Simulation summary

Within PET-MAD-S 1.6 (machine-learned potential), Y2GaGe (Amm2) is found to have a shear modulus (VRH average) of 47.46 GPa, a Hill-averaged Young's modulus of 115.3 GPa, a polycrystalline Poisson's ratio ν (Hill average) of 0.214, a polycrystalline longitudinal elastic wave velocity vl of 4.790 km/s, a polycrystalline shear wave velocity of 2.888 km/s and an elastic Debye temperature θD of 332.6 K.
Al6AsN5 (P31m) was studied in rMS-RPBEl (remark: doubtful: it includes the strain energy of another functional's geometry), where its formation energy per atom equals -1.01 eV atom⁻¹.
Within r²SCAN, Pt5Au (P4/mmm) (-2.4% equibiaxial strain in (001)) is found to have a mean density of states in a window of roughly ±0.2 eV centred on EF of 1.314 states/eV per atom and an average in-plane normal stress (+ tensile, − compressive) of -6.083 GPa.
GaB4P4Sb (I-4) was studied in PET-OMAD-S (machine-learned potential), where its formation energy per atom equals -0.20 eV atom⁻¹.
Within MACE-MPA-0 (machine-learned potential), Gd2BiO2 (I4/mmm) (remark: without LO-TO splitting) is found to have a top zone-centre optical mode of 498 1/cm.
Ca3Mn2O5 (Immm) was studied in PBEsol, where its atomic volume equals 12.0 Å³ per atom.
In4N3Sb (P3m1) (at the lattice parameters of In4N3As) was studied in BEEF-vdW, where its mean density of states in a window of roughly ±0.2 eV centred on EF equals 0.237 states/eV per atom.
Within r²SCAN, Sc2ZnHfO6 (R3) is found to have an atomic volume of 11.7 Å³ per atom.
Within r2SCAN+rVV10, W2Nb3C5 (P-6m2) is found to have a formation energy per atom of -0.24 eV atom⁻¹.
Within HSE06, TaGeSi (C2/m) is found to have a mean density of states in a window of roughly ±0.2 eV centred on EF of 0.225 states/eV per atom.
Within PBEsol, NiAg2Sn2 (P-6m2) is found to have a compression modulus of 103 GPa.
Within PET-OMat-S (machine-learned potential), KRhTe2 (P-3m1) is found to have a C44 of 19.24 GPa, a polycrystalline Poisson's ratio ν (Hill average) of 0.279, a polycrystalline longitudinal elastic wave velocity vl of 3.506 km/s, a polycrystalline shear wave velocity of 1.942 km/s and an elastic Debye temperature θD of 210.1 K.
Within vdW-DF, La2Cu2GeGa (P-6m2) (remark: doubtful: it includes the strain energy of another functional's geometry) is found to have a formation energy per atom of -0.51 eV atom⁻¹.
Within r²SCAN, Ti4Zn (I4/mmm) is found to have a formation energy per atom of -0.08 eV atom⁻¹.
YSc3Zn4 (P4/mmm) was studied in r²SCAN, where its mean density of states in a window of roughly ±0.2 eV centred on EF equals 0.833 states/eV per atom.
Ga3AlAs2N2 (P3m1) was studied in LDA (remark: doubtful: it includes the strain energy of another functional's geometry), where its formation energy per atom equals -0.24 eV atom⁻¹.
Within PET-MAD-S 1.6 (machine-learned potential), Ca2GeTe2F2 (P-4m2) is found to have an atomic volume of 23.7 Å³ per atom.
CaN2Cl2 (C2/m) was studied in vdW-DF3-opt2, where its formation energy per atom equals -1.59 eV atom⁻¹.
Within HSE06+D3(BJ), Ga4Se3S (P63mc) (+1.2% biaxial strain in the (0001) plane) is found to have a lowest zone-centre optic mode frequency (negative when imaginary) of 15.18 1/cm.
In experiments on ScVO4 (I41/amd), the volume is 11.79 Å³/atom (296 K, diffraction). Within r²SCAN, scheelite ScVO4 is found to have an atomic volume of 10.4 Å³ per atom.
Within HSE06, Au4CuSi (P4/mmm) is found to have an atomic volume of 17.8 Å³ per atom.
Within LDA, In3PSb2 (P3m1) (remark: without LO-TO splitting) is found to have a top zone-centre optical mode of 301 1/cm.
Within LAK, LaAlWO6 (P312) is found to have an electron band mass of 1.28 m_0.
MgCuF4 (P2_1/c) (at the lattice parameters of MgAgF4) was studied in HSE06 (remark: without LO-TO splitting), where its top zone-centre optical mode equals 476 1/cm.
BeCd4Se3Te2 (Imm2) (at 1 GPa) was studied in HSE06, where its cell parameter a equals 4.241 Å, its lattice parameter b equals 4.277 Å, its lattice parameter c equals 31.02 Å, its calculated density equals 5.611 g/cm^3, its average nearest-neighbor distance ⟨dNN⟩ equals 2.598 Å and its shortest Te–neighbor distance in the first coordination shell equals 2.483 Å.
α′-Ag3In (Pm-3m) ([001], [110] shear strain component = +3.38%) was studied in r²SCAN, where its average nearest-neighbor distance ⟨dNN⟩ equals 2.926 Å, its shortest In–neighbor distance in the first coordination shell equals 2.926 Å and its longest In bond length in the first coordination shell equals 2.997 Å.
ScAu2Ga (Fm-3m) was studied in r²SCAN, where its atomic volume equals 17.7 Å³ per atom.
Li3VSe4 (P-43m) was studied in PET-OMat-S (machine-learned potential), where its atomic volume equals 30.0 Å³ per atom.
Within HSE06+D3, SnCl3 (C2/m) (under an applied pressure of 8 GPa) (remark: doubtful: the cells may differ in a second way, such as a distortion that only some of them made, so their differences needn't come from the stated change) is found to have an atomic volume of 22.7 Å³ per atom.
In experiments on Sc (P63/mmc), the Debye temperature is 360 K (low-temperature value). Within r²SCAN, hcp Sc (P6_3/mmc) is found to have an elastic Debye temperature θD of 346.5 K.
Within r²SCAN, Au2CdGeSeSTe2 (Cm) (remark: doubtful: the gap is so narrow that the bands may be inverted) is found to have an orientationally averaged effective hole mass (harmonic average) of 0.364 m_0.
Within PET-MAD-S 1.6+D3(BJ) (machine-learned potential), SiGe3S6Se2 (P1) (remark: doubtful: it relaxed to a cell whose proportions differ from the given one's by over 8%) is found to have a shear modulus (VRH average) of 6.74 GPa, a Hill-averaged Young's modulus of 17.49 GPa, a maximum zone-centre vibrational frequency of the computational cell of 548.2 1/cm, a Si2S3Se–Ge2S3Se mixing energy (Cm endmembers as reference) of 2.432 meV atom⁻¹ and a polycrystalline Poisson's ratio ν (Hill average) of 0.297.